We ran r2SCAN on Th2FeB10 in Pbam and found that its volume is 10.2 Å³ per atom. Experiment gives it a volume of 10.19 Å³/atom (diffraction). We ran r2SCAN on Co3Ge2 in No. 62 and found that its energy of formation is -0.03 eV per atom. When a (001)-oriented CuHfZr surface in No. 69 is calculated with r2SCAN, the work function is 4.10 eV. We ran Boltzmann equation in the hybrid HSE06 on Al2FeGaMg2O8 in No. 44 (temperature: 300) (remark: without scattering by spins) and found that its mean lattice thermal conductivity at 300 K by the Boltzmann equation in HSE06 is 32.90 W/(m K), its lattice thermal conductivity in its worst direction at 300 K by the Boltzmann equation in HSE06 is 31.97 W/(m K) and its ratio of the best direction's lattice thermal conductivity to the worst's at 300 K by the Boltzmann equation in HSE06 is 1.09. When Hf3La2O12Y2 in No. 2 is calculated with HSE06, the net moment is 0.00 μB per atom. When MgRuSe4 in No. 14 is calculated with r2SCAN, the energy of formation is -0.69 eV per atom. We ran r2SCAN on Au5Gd3O12 in No. 15 and found that its volume is 13.4 Å³ per atom. We ran r2SCAN on B4CaN2OSc4 in No. 156 and found that its shear modulus is 159 GPa and its Young's modulus is 370 GPa. We ran HSEsol on Na2TlCl5 in Cmcm and found that its theoretical least direct gap is 2.88 eV, its theoretical band gap with spin-orbit coupling is 2.83 eV, its density is 3.05 g/cm³ and its energy above competing phases is 26 meV/atom. When NbO6Ta2Y in No. 40 is calculated with r2SCAN, the shear modulus is 115 GPa and the Young's modulus is 284 GPa. We ran QSGW with the vertex on AuH3K in No. 139 and found that its band gap by QSGW with the vertex is 2.86 eV and its least direct gap by QSGW with the vertex is 2.91 eV. When CN7Ta8 in No. 225 is calculated with r2SCAN, the shear modulus is 137 GPa and the Young's modulus is 364 GPa. We ran r2SCAN on B4MoTc in No. 59 and found that its bulk modulus is 307 GPa. We ran r2SCAN on a (121)-oriented AlLiSiTe4 surface in No. 82 and found that its surface energy is 0.45 J/m². We ran r2SCAN on CoPt2 in No. 141 and found that its density is 17.53 g/cm³, its energy above competing phases is 26 meV/atom, its cohesive energy is 5.49 eV/atom and its states at Fermi level is 0.80 per eV per atom. When In4Se2Te in No. 58 is calculated with r²SCAN+rVV10, the energy of formation is -0.48 eV per atom. When Be4Li in No. 87 is calculated with r2SCAN, the bulk modulus is 82 GPa. When H4Li4Ni in No. 86 is calculated with r2SCAN, the largest atomic moment is 0.66 μB, the magnetisation is 0.00 T and the lead of parallel spins over the best other order is -47 meV per magnetic atom. We ran r2SCAN on GdBiCr2O6 in Pmc21 and found that its density is 8.25 g/cm³, its energy above competing phases is 12 meV/atom and its cohesive energy is 5.53 eV/atom. When AlPo6Y3 in No. 36 is calculated with r2SCAN, the bulk modulus is 38 GPa. We ran r2SCAN on a (-111)-oriented CuFSe surface in No. 2 and found that its work function is 5.56 eV. When a (0001)-oriented GeSe surface in No. 166 is calculated with r²SCAN+rVV10, the ionization potential is 4.49 eV. In experiments on GeSe (orthorhombic layered, Pnma), the ionisation energy is 5.48 eV (XPS). When Al4PdPt in No. 123 (spin-orbit: if heavy) is calculated with the Boltzmann equation for a metal (on r²SCAN's electron-phonon coupling, with PBEsol's spin-orbit correction), the phonon-limited resistivity at 300 K in r2SCAN, with any correction for spin-orbit coupling is 8.58 μΩ cm, the phonon-limited resistivity at 300 K along the best direction in r2SCAN, with any correction for spin-orbit coupling is 8.18 μΩ cm, the ratio of the highest to the lowest resistivity by direction in r2SCAN, with any correction for spin-orbit coupling is 1.16, the mean free path of electrons at 300 K in r2SCAN, with any correction for spin-orbit coupling is 11.2 nm, the Drude lifetime of the electrons at 300 K in r2SCAN, with any correction for spin-orbit coupling is 10.3 fs and the resistivity at 300 K of a square wire 8 nm wide in r2SCAN, with any correction for spin-orbit coupling is 18.3 μΩ cm. When Ge2Tc2Y in No. 139 is calculated with r2SCAN, the density is 7.87 g/cm³, the energy above competing phases is 91 meV/atom, the cohesive energy is 5.34 eV/atom and the states at Fermi level is 0.57 per eV per atom. We ran SCAN on O16V13 in No. 42 and found that its energy of formation is -2.46 eV per atom. When C3TiV2 in No. 11 is calculated with r2SCAN, the bulk modulus is 302 GPa. We ran vdW-DF-cx on 1T-TaSe2 in P-3m1 and found that its density is 8.83 g/cm³, its energy above competing phases is 21 meV/atom and its states at Fermi level is 0.49 per eV per atom. Experiment gives TaSe2 (P-3m1) a density of 8.569 g/cm³ (1T). When CaHf2N3 in No. 12 is calculated with r²SCAN, from the optical spectrum, the plasma energy of the free electrons is 5.12 eV. We ran HSE06 on HfO6Ti2 in No. 60 and found that its energy of formation is -3.31 eV per atom. We ran Eliashberg theory (on r²SCAN's linear response, with PBEsol's spin-orbit correction) on OsP3Ru2Ti3 in No. 38 (spin-orbit: if heavy) and found that its coherence length without defects in r2SCAN, with any correction for spin-orbit coupling is 5 nm, its spread of the superconducting gap over the Fermi surface in r2SCAN, with any correction for spin-orbit coupling is 25 % and its product of λ and the phonons' mean square energy in r2SCAN, with any correction for spin-orbit coupling is 569 meV². We ran r2SCAN on Hf3NSc in No. 31 and found that its bulk modulus is 120 GPa. We ran r²SCAN+rVV10, from the Fermi surface on CdIn5O8 in No. 216 and found that its mean plasma frequency is 2.93 eV.